hexagonal lutetium (Lu) (space group P6_3/mmc) by GGA-PBEsol (remark: without LO-TO splitting) → highest zone-center phonon 127 cm⁻¹
orthorhombic Cd3Zn5 (space group Pmm2), external pressure of 12 GPa by r²SCAN → density of states within about 0.2 eV of the Fermi level 0.205 states/eV per atom
antifluorite lithium sulfide (space group Fm-3m), biaxial ε_∥ = +2%, (001) plane by GW (G0W0 from PBE) → calculated band gap 4.88 eV
orthorhombic Zr2NiAuIn (space group Cmmm), +3.6% shear, axes [001] and [010] by GGA-PBE → density of states within about 0.2 eV of the Fermi level 0.590 states/eV per atom
HfGe3Si2N8 (space group C2) by PET-MAD-S 1.6 (machine-learned potential) → lowest optical phonon at the zone centre (negative if imaginary) 104.7 cm⁻¹
monoclinic ZrPtS4 (space group P2/m), -4.5% biaxial strain in (100), no Poisson relaxation by PBE+rVV10L (remark: doubtful: the gap is so narrow that the bands may be inverted) → electron effective mass 0.59 electron masses
Sr2MgReSe6 (space group Fm-3m) by r²SCAN → formation energy -0.95 eV per atom
ideal beta-cristobalite silica, biaxial ε_∥ = +0.5%, (111) plane by non-SCC DFTB (tight binding) → volume 16.3 Å³ per atom; vs experiment: unstrained SiO2 (Fd-3m): volume = 15.04 Å³/atom (diffraction)